First-principles data

1. Pb<sub>2</sub>CGe (space group No. 187): rev-vdW-DF2 density 7.898 g/cm³, mean distance to the nearest neighbour 2.638 Å, lattice constant a 4.569 Å, lattice constant c 5.803 Å, mean distance from the Pb site to its 3 nearest neighbours 2.638 Å
2. GeSi<sub>5</sub>N<sub>8</sub> (space group No. 6), (001) plane strained biaxially by +1.6%: HSE06@PBE calculated smallest direct gap 5.583 eV
3. Cd2SeTe (space group P3m1), +1.6% biaxial strain in the (0001) plane: bond-order (force field) lowest optical phonon at the zone centre (negative if imaginary) 56.53 cm⁻¹
4. Li<sub>2</sub>CuGe (space group No. 216): MACE-MPA-0 (machine-learned potential) volume 13.4 Å³ per atom
5. SnSiGe<sub>2</sub> (space group No. 25), (010) plane strained biaxially by -1%: r2SCAN lattice constant a 4.083 Å, lattice constant b 4.159 Å, lattice constant c 17.36 Å, density 4.935 g/cm³, mean distance to the nearest neighbour 2.489 Å, shortest distance from Sn to its first shell of neighbours 2.557 Å
6. Li<sub>2</sub>AgCl<sub>3</sub> (space group No. 12): PBE (remark: doubtful) hole mass (harmonic mean over directions) 1.302 m_e
7. h-MgO (space group P63/mmc), at 12 GPa: PBEsol volume 10.2 Å³ per atom; vs experimental value: MgO (Fm-3m) at ambient pressure: volume = 9.34 Å³/atom (diffraction)
8. Li<sub>2</sub>LaCd (space group No. 225): MACE-MPA-0 (machine-learned potential) (remark: without LO-TO splitting) highest zone-center phonon 242 cm⁻¹
9. Ni<sub>3</sub>SeO<sub>6</sub> (space group No. 146): PBEsol (remark: not the ground state; without LO-TO splitting) highest zone-center phonon 552 cm⁻¹
10. GeSi<sub>11</sub> (space group No. 25): Tersoff (force field) volume 20.2 Å³ per atom
11. ScLa<sub>2</sub>InO<sub>6</sub> (space group No. 146): r2SCAN formation energy -3.34 eV per atom
12. La2AlRuO6 (space group P4/mmm), at 1.5 GPa: LDA lattice constant a 3.816 Å, lattice constant c 7.616 Å, density 7.513 g/cm³, mean distance to the nearest neighbour 2.037 Å, shortest distance from Al to its first shell of neighbours 1.824 Å, longest distance from Al to its first shell of neighbours 1.908 Å